DFT results

AlTi2N (space group P63/mmc), -0.5% isotropic strain within the (10-10) plane / PBE / theoretical bandgap energy 0.00 eV [measured: unstrained AlTi2N (MAX phase, P63/mmc): band gap = 0 eV (a metal, no gap)]
BaAl2HfO6 (space group I-42m) / revTPSS / formation energy from the elements -2.99 eV per atom
K2NiF4-type NiLa2O4 / PBEsol / formation energy from the elements -2.70 eV per atom
Ti2NTe (space group Pmm2), on the lattice of Hf2NTe / PBE (remark: doubtful) / ⟨vF⟩ 1.983 10⁵ m/s
PtSnS3Se, 2D form, uniaxial ε = +6% along the shortest lattice translation / PBEsol / theoretical smallest valence-to-conduction band gap at the same k-point 1.333 eV
Ga3InO6 (space group R3) / GW (G₀W₀@PBE) / theoretical bandgap energy 3.75 eV [measured: In0.5Ga1.5O3 (alloy, monoclinic beta-Ga2O3 type (dominant), C2/m): band gap = 4.55 eV (film)]
Al2PAs (space group P-4m2) / PBE / length of lattice vector a 3.972 Å / lattice constant c 5.618 Å / mass density 2.996 g cm⁻³ / average nearest-neighbor distance ⟨dNN⟩ 2.418 Å
hcp Al (space group P63/mmc), +0.5% isotropic strain within the (0001) plane / rVV10 / volume per atom 16.6 Å3/atom [measured: unstrained Al (Fm-3m): volume = 16.60 Å³/atom (diffraction)]
Li4TeSeO8 (space group Amm2), +1.5% isotropic strain within the (001) plane / PBEsol / volume per atom 11.6 Å3/atom
BiScLa2O6 (space group Fm-3m) / LAK / volume per atom 15.8 Å3/atom
Ni16V6GeSi6 (space group Fm-3m) / PBE / volume per atom 11.7 Å3/atom
CoRuTa2 (space group P4/mmm) / PBEsol (remark: not the ground state) / volume per atom 14.7 Å3/atom
SiSn (space group Fm-3m) / PW91 / B0 63 GPa
O3-CoNaO2 (space group R-3m), +3% [1-100] uniaxial strain, lateral dimensions fixed / WC (remark: doubtful) / orientationally averaged effective hole mass (harmonic average) 4.828 m_0
NbSiC2 (space group P3m1) / PET-OMat-S (machine-learned potential) / C44 21.43 GPa / polycrystalline Poisson's ratio ν (Hill average) 0.362
TiTaC2 (space group R-3m), on the lattice of HfTaC2 / optB88-vdW / N(E) within ~0.2 eV of EF 0.337 states/eV per atom / ⟨vF⟩ 6.158 10⁵ m/s
SnTiTe4 (space group P3m1) / PBE+D3(BJ) / mass density 6.580 g cm⁻³ / average nearest-neighbor distance ⟨dNN⟩ 2.857 Å / length of lattice vector a 3.926 Å / lattice constant c 12.80 Å / ⟨d⟩ from the Te site to its 3 NNs 2.859 Å
NiAuPtFe (space group Pmmm), under an applied pressure of 8 GPa / PBE / length of lattice vector a 3.653 Å / lattice parameter b 3.803 Å / lattice constant c 3.935 Å / mass density 15.39 g cm⁻³ / average nearest-neighbor distance ⟨dNN⟩ 2.636 Å / shortest bond length from Ni to its first coordination sphere 2.636 Å
NbTaLuLaO8 (space group P2), -1% isotropic strain within the (010) plane / r2SCAN / orientationally averaged effective hole mass (harmonic average) 2.022 m_0 / strain energy Es 2.884 meV per atom / mean biaxial stress (tension positive) -3.327 GPa
ZrCaO2I2 (space group P4mm) / PBE+D3(BJ) / volume per atom 22.0 Å3/atom
akimotoite (MgSiO3) (space group R-3) / PBE (remark: doubtful) / orientationally averaged effective hole mass (harmonic average) 2.474 m_0
Al2Ni2CoTi (space group Amm2), under uniaxial strain of +0.8% in the [010] direction / EAM (force field) (remark: doubtful: it relaxed to a cell whose proportions differ from the given one's by over 8%) / volume per atom 13.7 Å3/atom
Al4As3Sb (space group Cm), +1% biaxial (010) strain at constant perpendicular cell length / PBE / electron band mass 0.10 m_0
TaScBa2O6 (space group Amm2) / MACE-MPA-0 (machine-learned potential) / volume per atom 14.6 Å3/atom